| Crystal | Space group | System | Theory | Remark | Result | observed |
|---|---|---|---|---|---|---|
| Mo1 N1 Sc1 Sn1 | #186 | - | optB88-vdW | - | calculated VBM–CBM gap 0.00 eV | - |
| B3 AlP | - | (110)-plane biaxial strain: +1% | OFR2 | - | strain energy 2.140 meV atom⁻¹; avg. in-plane stress (+ = tension) 1.803 GPa | - |
| BaZrAs2O8 | P-3 | - | MACE-MPA-0+D3(BJ) (machine-learned potential) | - | wavenumber of the lowest-lying optical phonon at the Brillouin zone centre (negative if imaginary) 59.00 cm⁻¹ | - |
| Sc2 Te3 | #15 | - | DFT (r2SCAN) | - | average volume per atom 30.3 Å3/atom | Sc2 Te3 (Fddd): volume 29.41 Å³/atom (298 K, diffraction) |
| TaRh | P4/mmm | on the lattice of TaPt | DFT (LDA) | without LO-TO splitting | ω_max(Γ) 178 cm⁻¹ | - |
| Cu2CdTiS4 | I-42m | - | AM05 | - | formation energy per atom -0.66 eV per atom | - |
| β-SeO2 | - | (001)-plane biaxial strain: +0.8% | HSE06+D3(BJ) | - | calculated E_g (direct) 5.523 eV; strain energy 0.541 meV atom⁻¹; avg. in-plane stress (+ = tension) 0.768 GPa | - |
| Co1 Ga1 La2 | #160 | - | PET-OMat-S (machine-learned potential) | - | C44 15.25 GPa; Poisson's ratio from the Hill-averaged bulk and shear moduli 0.369; isotropic aggregate V_P 2.350 km/s; transverse elastic wave velocity in the polycrystal 1.069 km/s; Debye temperature Θ_D from the average sound velocity 121.2 K | - |
| Hf1 Hg1 I6 | #148 | - | DFT (r2SCAN) | - | average volume per atom 38.7 Å3/atom | - |
| InSb-IV | Cmcm | - | hybrid DFT (HSE06) | - | average volume per atom 28.0 Å3/atom | InSb (F-43m): volume 33.85 Å³/atom (diffraction) |
| HfZrTiO6 | P3m1 | - | rVV10 | - | average volume per atom 13.5 Å3/atom | - |
| Pt8 Re1 | #139 | - | r2SCAN+rVV10 | - | average volume per atom 15.0 Å3/atom | - |